Simulation summary

formula  symmetry  system  theory  remark  result  measured
Mg3La3AuIn2  P-62m  -  GGA-PBEsol  -  computed band gap 0.00 eV  -
SrLaFeSnO6  Pc  substitutional Al impurity at the Sn site (Al(Sn)), 1 of 4 replaced  r2SCAN+rVV10  not the ground state; doubtful: it includes the strain energy of another functional's geometry  substitution energy -2.40 eV  -
BaSr2RuSb2O6  P3m1  -  MACE-MPA-0 (machine-learned potential)  -  volume 16.8 Å³ per atom  -
Hf4TiSSe9  Cm  nanosheet, 1 monolayer  HSE06+D3  -  ionization potential 6.02 eV  -
Mg3BN3  P63/mmc  Nb substituting for Mg (3-fold site), 1 in 24  optB88-vdW  doubtful: the moment doesn't fit the electron count, so bands are partly filled on this k-mesh  net spin moment of the cell 2 μB; largest spin moment on one atom 1.224 μB  -
ZrSi2C3  Pmm2  neutral H interstitial, 24-atom cell, from the pure elements  PET-OMAD-S (machine-learned potential)  -  defect formation energy -0.14 eV  -
Pt5Cu  C2/m  -  HSEsol  -  computed band gap 0.00 eV  -
Mg5S4Se  I4/mmm  Au substituting for Mg (next to 2 S and 4 Se), 1 in 25  N12  doubtful: the moment doesn't fit the electron count, so bands are partly filled on this k-mesh  computed widest gap near the Fermi level 1.248 eV; computed gap between filled and empty levels 0.000 eV  -
TmAl3 (111)  Pm-3m  thickness t = 7.2 Å  GGA-PBEsol  -  mean distance to the nearest neighbour 2.876 Å; distance between the film's outermost nuclei 5.107 Å; shortest distance between two atoms 2.821 Å  -
CaV2O6  C2/c  (001) surface, 8.3 Å film  HSE  -  mean distance to the nearest neighbour 1.742 Å; distance between the film's outermost nuclei 7.855 Å; shortest distance between two atoms 1.622 Å  -
MgHf5N6  C2/m  (010) surface, 4.7 Å film  vdW-DF2  doubtful: it includes the strain energy of another functional's geometry  surface energy 2.84 J/m²  -
Rb2PdO2 (010)  Cmc21  thickness t = 11.2 Å  r2SCAN+D3(BJ)  -  surface energy 0.82 J/m²  -
CrCo2Ga  P4/mmm  neutral vacancy on the Co sublattice (V(Co)), 32-atom cell, chemical potentials of the pure elements  MACE-MPA-0 (machine-learned potential)  -  defect formation energy 1.26 eV  -
CdGePAs (010)  Cc  thickness t = 8.2 Å  HSE  -  electron affinity 4.21 eV  -
LaAlSe2  Pmc21  -  TM  -  computed band gap 0.31 eV  -
BiSbSe2Te  R3m  -  DFT-LDA  -  computed widest gap near the Fermi level 0.448 eV; computed gap between filled and empty levels 0.448 eV  BiSbSe2Te (alloy, R-3m): band gap = 0.16 eV (300 K, onset of infrared transmittance)
Hg3SeTe2 (010)  Imm2  thickness t = 20.3 Å  DFT-LDA  doubtful: it includes the strain energy of another functional's geometry  surface energy 0.31 J/m²  -
A15 Ta3Au  Pm-3n  substitutional Pb impurity at the Ta site (Pb(Ta)), 1 of 24 replaced  GGA-PBEsol  doubtful: the average over energy may be far from the value at the Fermi level itself, and can even change the other way  density of states within about 0.4 eV of the Fermi level 0.974 states/eV per atom  -
ZrPdTe4  P-3m1  neutral vacancy on the Pd sublattice (V(Pd)), 24-atom cell, chemical potentials of the pure elements  DFT-LDA  doubtful: it includes the strain energy of another functional's geometry  defect formation energy 2.30 eV  -
Cs2MnBr6  Fm-3m  -  GGA-PBEsol  -  computed gap between filled and empty levels 0.657 eV  -
ZrRuPdGa (100)  I-4m2  thickness t = 8.4 Å  GGA-PBEsol  -  density of states within about 0.2 eV of the Fermi level 0.554 states/eV per atom  -
MoNi2Cu (110)  P4/mmm  thickness t = 5.5 Å  r²SCAN  -  surface energy 2.54 J/m²  -
BaPdSb2  P21/m  neutral B at an interstitial site (B(i)), 32-atom cell, chemical potentials of the pure elements  r²SCAN  -  defect formation energy 3.11 eV  -
Pd4Ni2Si5Ge3  Cm  -  SG4  doubtful: it includes the strain energy of another functional's geometry  energy of mixing from Pd2NiGe4 and Pd2NiSi4 in the R-3m structure 5.429 meV/atom  -